DFT results

CdCu2GeS2Te2 (C2) by r2SCAN meta-GGA => volume 23.9 Å³/atom
MgPd12Zr3 (P4/mmm) by r2SCAN meta-GGA => volume 15.8 Å³/atom
In2Mg3S6 (R3) by DFT (PBEsol) => volume 24.3 Å³/atom
spinel GeMg2O4 by r2SCAN meta-GGA => volume 10.0 Å³/atom; vs experiment: volume = 10.01 Å³/atom (diffraction)
CaGeTe2 (R-3m) by optB86b-vdW => volume 29.5 Å³/atom
HfN5Zr4 (P6_3/mmc) by r2SCAN meta-GGA => volume 12.0 Å³/atom
La2OSn (Cmcm) by r2SCAN meta-GGA => volume 27.7 Å³/atom
layered hexagonal MgMoN2 by r2SCAN meta-GGA => volume 9.7 Å³/atom; vs experiment: volume = 9.68 Å³/atom (298 K, diffraction)
OSc2Sn2Sr2 (I4/mmm) by HSE06 hybrid DFT => volume 25.2 Å³/atom
Li4O7P2 (P-1) by HSE06 hybrid DFT => volume 11.0 Å³/atom; vs experiment: Li4O7P2 (P21/c): volume = 10.96 Å³/atom (diffraction)
In2RbSn2 (I4/mmm) by r2SCAN+rVV10 => volume 31.9 Å³/atom
CaIn4 (C2/m) by r2SCAN+rVV10 => volume 27.0 Å³/atom